PBEsol gives CsCl-type ZrRu a total EPC strength λ of 0.171 and an electron mean free path at 300 K of 31.63 nm.
Measurements on InSb (F-43m) find a volume of 34.12 Å³/atom (diffraction). r²SCAN+rVV10 predicts that wurtzite InSb (space group P63mc) (started as Cmc21) has a volume of 34.8 Å3/atom.